Simulation summary

[r²SCAN] Al7GaRu5 (I4mm, No. 107): volume = 13.6 Å³ per atom
[r2SCAN+U] CuCoO2 (P42/mmc): volume = 11.3 Å³ per atom [measured: CuCoO2 (R-3m): volume = 10.05 Å³/atom (diffraction)]
[r²SCAN] TaBa2N3 (C2/c, No. 15): volume = 20.3 Å³ per atom
[r2SCAN+rVV10] GdMg3BeB7F32 (P1, No. 1): volume = 10.8 Å³ per atom
[PBEsol] NbTaHfC3 (Imm2, No. 44): volume = 11.3 Å³ per atom
[r2SCAN+rVV10] SrSn2Se5 (Cmcm): volume = 26.3 Å³ per atom
[r²SCAN] Rh2HfSn (I4/mmm): volume = 16.7 Å³ per atom
[r2SCAN+U] Al3Ce2LaCaSiO12 (C2/c, No. 15): volume = 10.4 Å³ per atom
[r2SCAN+rVV10] Ga4Cu3Se8 (C2, No. 5): volume = 22.2 Å³ per atom
[r²SCAN] Ca3Ba2C3P2 (Pnma, No. 62): volume = 22.6 Å³ per atom
[r²SCAN] CaY2Ir2GeSi2 (Cmcm): volume = 19.5 Å³ per atom
[r2SCAN+U] hexagonal delafossite ScCuO2: volume = 12.8 Å³ per atom [measured: volume = 12.78 Å³/atom (200 K, diffraction)]